{"compound": "NbTe3Br", "space_group": "C2/c", "system": "temperature: 600, bands: hse06, carriers: electrons, doping: 19", "method": "perturbation theory (r2SCAN)", "high-frequency dielectric constant ε∞ used in the AMSET calculation": 10.5}
{"compound": "Cu3Sb", "space_group": "P63/mmc", "method": "DFT (r2SCAN)", "modulus of rigidity [GPa]": 17, "Young's modulus E [GPa]": 50}
{"compound": "Hf4NiPt3", "space_group": "Pmm2", "method": "DFT (r2SCAN)", "net spin moment [μB per atom]": 0.0}
{"compound": "brannerite-type MnV2O6", "space_group": "C2/m", "method": "DFT (r2SCAN)", "remark": "the magnetic order is undecided", "net spin moment [μB per atom]": 0.0}
{"compound": "Nb4SiBi2", "space_group": "I4/mcm", "method": "r2SCAN, with independent particles", "optical constant k of the film at 193 nm": 2.55, "n_film(193 nm)": 1.70, "thickness needed to block 193 nm light to OD 3 [nm]": 42}
{"compound": "AlSbB2O6(11-1) surface", "space_group": "C2/c", "method": "r2SCAN+rVV10", "ionization energy [eV]": 6.0}
{"compound": "Li2Be2AsP", "space_group": "P4/nmm", "system": "temperature: 300", "method": "DFT (r2SCAN)", "κL along the highest-κ direction at room temperature (r2SCAN, BTE) [W m⁻¹ K⁻¹]": 9.12, "isotopically pure average lattice thermal conductivity at room temperature (r2SCAN, BTE) [W m⁻¹ K⁻¹]": 6.95, "Γ_4ph/Γ_total of heat-carrying phonons at room temperature (r2SCAN, BTE) [%]": 9.9, "phonon MFP at 50% of cumulative κL at room temperature from the Boltzmann transport equation with r2SCAN [nm]": 14.1, "phononic thermal conductivity κph parallel to the crystallographic a axis at room temperature from the BTE at the r2SCAN level [W m⁻¹ K⁻¹]": 9.12, "κL along b at room temperature (r2SCAN, phonon BTE) [W m⁻¹ K⁻¹]": 9.12}
{"compound": "SiC7", "space_group": "P-43m", "method": "DFT (r2SCAN)", "ΔEf [eV/atom]": 0.5}
{"compound": "SrGd2O4", "space_group": "Pnma", "method": "DFT (r2SCAN)", "maximum local magnetic moment [μ_B]": 6.85, "saturation magnetisation μ_0M_s [T]": 0.00, "min(E_non-FM) − EFM [meV per magnetic atom]": -3, "experimental value": "ordered moment = 6.8 μB (for Gd, 1.6 K, powder neutron diffraction)"}
{"compound": "TiNb2C3", "space_group": "C2/m", "method": "isotropic Eliashberg theory in r2SCAN", "isotropic Eliashberg Tc (r2SCAN) [K]": 8.0}
{"compound": "LiAuGa2(311) surface", "space_group": "Fm-3m", "method": "DFT (r2SCAN)", "surface energy [J m-2]": 0.5}
{"compound": "K2Cu2SeS", "space_group": "P-6m2", "method": "r2SCAN+rVV10 with independent particles and HSE06's gap, where absorption reaches 1 per μm", "optical absorption edge taken at α = 1 μm⁻¹ [eV]": 1.39}
{"compound": "LiBiSiS4", "space_group": "P4/nbm", "method": "r2SCAN+rVV10", "ΔEf [eV/atom]": -0.8}
{"compound": "BF3", "space_group": "Pm-3m", "method": "DFT (r2SCAN)", "ΔEf [eV/atom]": -2.1}
{"compound": "GaAl4Sb4As", "space_group": "I-4", "method": "DFT (r2SCAN)", "ΔEf [eV/atom]": -0.3}
{"compound": "Sc3BiSb2", "space_group": "P-3m1", "method": "DFT (r2SCAN)", "net spin moment [μB per atom]": 0.0}
{"compound": "CeN", "space_group": "P63mc", "method": "DFT (r2SCAN)", "modulus of rigidity [GPa]": 26, "Young's modulus E [GPa]": 71}
{"compound": "PbSe4", "space_group": "P21", "method": "r2SCAN+rVV10", "mean atomic volume [Å3/atom]": 28}
{"compound": "Hf4BeB7", "space_group": "P-6m2", "method": "DFT (r2SCAN)", "mass per unit volume [g/cm³]": 10.86, "formation energy ΔEcp relative to the most competing phases [meV per atom]": 3, "atomisation energy per atom [eV/atom]": 7.03, "density of states at the Fermi energy [per eV per atom]": 0.14}
{"compound": "Cr2Rh4Ga7", "space_group": "R-3m", "method": "DFT (r2SCAN)", "mass per unit volume [g/cm³]": 8.86, "formation energy ΔEcp relative to the most competing phases [meV per atom]": 16, "atomisation energy per atom [eV/atom]": 4.25, "density of states at the Fermi energy [per eV per atom]": 0.29}
{"compound": "ScAl3N4", "space_group": "P3m1", "method": "hybrid DFT (HSE06)", "calculated E_gap [eV]": 4.6}
{"compound": "La3CuO6(110) surface", "space_group": "P2/m", "method": "r2SCAN+U+rVV10", "surface energy [J m-2]": 1.0}
{"compound": "AlSi3C3N", "space_group": "R3m", "method": "hybrid DFT (HSE06)", "calculated E_gap [eV]": 2.2}
{"compound": "PbSnS2", "space_group": "R-3m", "system": "(0001) surface", "method": "DFT (r2SCAN)", "remark": "perhaps lowered by a distortion", "surface energy [J m-2]": 0.2}
{"compound": "Y3SnN", "space_group": "Pm-3m", "method": "DFT (r2SCAN)", "mass per unit volume [g/cm³]": 6.03, "formation energy ΔEcp relative to the most competing phases [meV per atom]": 44, "atomisation energy per atom [eV/atom]": 5.28, "density of states at the Fermi energy [per eV per atom]": 0.54}
{"compound": "MgIrIn", "space_group": "P42/mnm", "method": "DFT (r2SCAN)", "net spin moment [μB per atom]": 0.0}
{"compound": "MgHf2CoNi2Sb3", "space_group": "P3m1", "method": "r2SCAN with the gap of HSE06, with independent particles", "optical constant k of the film at 365 nm": 2.43, "n_film(365 nm)": 3.90}
{"compound": "TiVC2", "space_group": "I41/amd", "method": "DFT (PBEsol)", "calculated E_gap [eV]": 0.0}
{"compound": "Zn7O6S", "space_group": "P21", "system": "temperature: 300", "method": "Boltzmann equation in the hybrid HSE06", "direction-averaged lattice thermal conductivity κ_lat at room temperature from the HSE06 phonon BTE [W m⁻¹ K⁻¹]": 18.99, "mean ratio of phonon linewidth to phonon frequency at room temperature from the Boltzmann equation with HSE06 force constants [%]": 1.17, "coherence fraction κC/κL at room temperature (HSE06, BTE) [%]": 2.75}
{"compound": "Rb6PdGe2S8", "space_group": "C2/m", "method": "rev-vdW-DF2", "mass per unit volume [g/cm³]": 3.32, "formation energy ΔEcp relative to the most competing phases [meV per atom]": 13}
{"compound": "ZrSn2Se4", "space_group": "R-3m", "method": "r2SCAN+rVV10", "modulus of rigidity [GPa]": 17, "Young's modulus E [GPa]": 42}
{"compound": "Li4LuSc3C2O4", "space_group": "C2/m", "method": "DFT (r2SCAN)", "optical permittivity ε_opt": 7.99, "frequency of the softest optical mode at the Brillouin-zone center [cm^-1]": 118, "highest phonon frequency at Γ with the non-analytical term correction [cm^-1]": 705, "ω_min of the polar optical modes [cm^-1]": 144, "static birefringence": 3.53}